DFT results

Q: What does GGA-PBEsol give for C6Si5Sn (P3m1, trigonal) (uniaxial strain ∥ [0001]: +4.5%)?
A: The energy relative to the unstrained cell is 32.08 meV/atom and the uniaxial stress, positive in tension is 19.83 GPa.

Q: What does PBE0@PBE give for ordered Si0.5Ge0.5 (Cm, monoclinic)?
A: The calculated smallest direct gap is 1.763 eV.

Q: What does GGA-PBEsol give for C8Ta7Zr (I4/mmm, tetragonal) (-1.2% equibiaxial strain in (001)) (remark: doubtful)?
A: The density of states within about 0.4 eV of the Fermi level is 0.290 states/eV per atom.

Task: estimate the LDA result for Li2SrTa2O7 (I4/mmm) (+2.4% biaxial strain in the (001) plane).
Answer: calculated smallest direct gap 2.324 eV
Measurements on Li2SrTa2O7 (Cmcm) find an optical gap of 3.9 eV (roughly, at an unstated temperature, by diffuse reflectance, on a powder).